Simulation summary

At the optB86b-vdW level, the (100) surface of BaFeCoAs2 [I-4m2] (3.9 Å film) (remark: doubtful) shows a density of states within about 0.2 eV of the Fermi energy of 1.632 states/eV per atom.
According to DFT-r2SCAN, a neutral Si vacancy (site 4 of 4) in ZrTiSi4 [Amm2] (30-atom cell, from the pure elements) has a formation enthalpy of 1.51 eV.
According to MACE-MPA-0 (machine-learned potential), CuAsN2 [No. 122] has a ΔHf of 0.42 eV/atom.
At the PBEsol+D3(BJ) level, the (110) surface of alpha-Sn [Fd-3m] (4.7 Å film, hydrogen-capped) shows an E_vac − E_CBM of 3.52 eV.
At the DFT-r2SCAN level, a neutral Si vacancy in β-Si3N4 [P63/m] (28-atom cell) shows a total spin magnetic moment of the cell of 4 μB and a highest spin moment of any atom of 0.734 μB.
According to SevenNet-0+D3(BJ) (machine-learned potential), GeAsSe [No. 52] (remark: doubtful: it relaxed to a cell whose proportions differ from the given one's by over 8%) has a V/N of 24.9 Å³/atom. Experiment gives it a volume of 24.94 Å³/atom (diffraction).
According to DFT-PBE, AlRu2Nb [No. 123] has a single-crystal elastic constant C13 of 144.3 GPa, a single-crystal elastic constant C33 of 396.4 GPa and a single-crystal elastic constant C44 of 99.47 GPa.
At the PBE+D3 level, C replacing N (CN) (next to 4 Ge) in ordered Sn0.5Ge2.5N4 [No. 166] (substituted fraction x = 1/16) (remark: doubtful: it includes the strain energy of another functional's geometry) shows a ΔE_sub of 2.75 eV.
At the DFT-HSE06 level, Zr replacing Sn (ZrSn) (site 3 of 3) in TiSn3S4Se4 [No. 156] (substituted fraction x = 1/12) shows a calculated largest gap near EF of 0.740 eV and a calculated E_LUMO − E_HOMO of 0.740 eV.
At the GFN1-xTB (tight binding) level, Sn at a substitutional site (SnSi) in Si (substituted fraction x = 1/54) shows a calculated largest gap near EF of 0.525 eV and a calculated E_LUMO − E_HOMO of 0.525 eV. In experiments on undoped Si (diamond structure, Fd-3m), the band gap is 1.1 eV (0 K).
According to DFT-PBEsol, a neutral Mg interstitial in Mg2CdZn3O6 [R3] (24-atom cell, from the pure elements) has a formation enthalpy of 0.78 eV.
According to r2SCAN+D3(BJ), a neutral Se vacancy (site 5 of 7) in Ga8TeSe7 [P3m1] (48-atom cell, from the pure elements) (remark: doubtful: it includes the strain energy of another functional's geometry) has a formation enthalpy of 3.45 eV.
According to DFT-PBEsol, Al4GaInN6 [No. 8] has an electron effective mass of 0.25 m₀.
At the r2SCAN+SOC level, a neutral Nb vacancy (next to 2 Ge and 8 Si) in NbWGeSi3 [Pm] (24-atom cell) shows a density of states within about 0.4 eV of the Fermi energy of 0.311 states/eV per atom.
At the CHGNet 0.3.0+D3(BJ) (machine-learned potential) level, a sheet of InGaS2 [P-3m1] (1 layer) shows a cleaving energy of 0.37 J/m2.
According to DFT-r2SCAN, SnIn2Pt3Lu3 [No. 38] has a V/N of 20.7 Å³/atom.
At the DFT-PBE level, the (001) face of PdCoGeSi [No. 4] (4.7 Å thin film) shows a density of states within about 0.2 eV of the Fermi energy of 0.791 states/eV per atom.
According to DFT-PBE, Sc substituting for Ta in Hf2TaWC3 [R3m] (1 in 4) has a density of states within about 0.4 eV of the Fermi energy of 0.415 states/eV per atom.
At the PBE0@PBE level, MoSeTe [P63mc] shows a calculated smallest direct gap of 2.505 eV.
According to DFT (LDA), the (001) face of β-MoB (6.1 Å thin film) has a workfunction of 4.44 eV.
At the MACE-MPA-0 (machine-learned potential) level, ordered In0.2Al0.8P0.5Sb0.4As0.1 [No. 8] shows a Voigt–Reuss–Hill shear modulus of 29.73 GPa, a modulus of elasticity (Hill average) of 77.82 GPa, a highest Γ-point phonon frequency of the simulation cell of 408.5 cm-1, a mixing energy relative to In2Al8P5Sb5 and In2Al8P5As5 in the Cm structure of 5.175 meV atom⁻¹, a Poisson's ratio from the Hill-averaged bulk and shear moduli of 0.309 and a Vickers hardness predicted by an empirical model of 4.489 GPa.
At the HSE06@PBE level, a 2D form of BiYI6 [No. 146] (2 ML) shows a calculated smallest direct gap of 3.862 eV.
According to DFT-PBE, the (110) face of ordered Hf0.5Ti0.5NiSn [No. 31] (7.6 Å thin film) has a mean NN distance of 2.525 Å, a slab thickness d between the centres of the outermost atoms of 6.899 Å and a minimum atomic pair distance r_min of 2.435 Å.
At the DFT-r2SCAN level, hexagonal ZnS shows a unit-cell edge length a of 3.806 Å and a c lattice constant of 6.245 Å. In the lab, ZnS (P63mc) shows a = 3.811, c = 6.234 Å (wurtzite, from (10-10) surface unit mesh, LEED intensity analysis).
At the HSE06@PBE level, rutile HfO2 [P42/mnm] shows a calculated largest gap near EF of 5.788 eV and a calculated E_LUMO − E_HOMO of 5.788 eV. In the lab, HfO2 (monoclinic, P21/c) shows a band gap of 5.7 eV.
At the DFT-PBE level, Ti4CN3 [No. 166] shows a unit-cell edge length a of 3.017 Å, a c lattice constant of 29.60 Å, a D_calc of 5.241 g/cm³, a mean NN distance of 2.127 Å and a minimum atomic pair distance r_min of 2.123 Å.
At the optB88-vdW level, Cu3Se2 [P-421m] shows a density of states within about 0.2 eV of the Fermi energy of 0.848 states/eV per atom.
At the PBE+D3 level, Sb substituting for Ge in Sn2CGe [P-4m2] (1 in 8) (remark: doubtful: it includes the strain energy of another functional's geometry) shows a ΔE_sub of 0.42 eV.
According to LDA (VWN), FeCo [No. 65] has a magnetic moment per atom of 2.10 Bohr magnetons per atom. Measurements on FeCo (Pm-3m) find a saturation moment per atom of 2.42 μB (ordered alloy).
At the PW91 level, K replacing Sr (KSr) in Ag5Sr [No. 191] (doped with 25% potassium) shows a density of states within about 0.4 eV of the Fermi energy of 0.336 states/eV per atom.
According to LAK, ScIn3N4 [Pm-3m] has a ΘD (elastic) of 533.2 K.
At the DFT (LDA) level, Ti2Ag [I4/mmm] shows a density of states within about 0.2 eV of the Fermi energy of 0.740 states/eV per atom and a mean Fermi speed of 3.294 10⁵ m/s.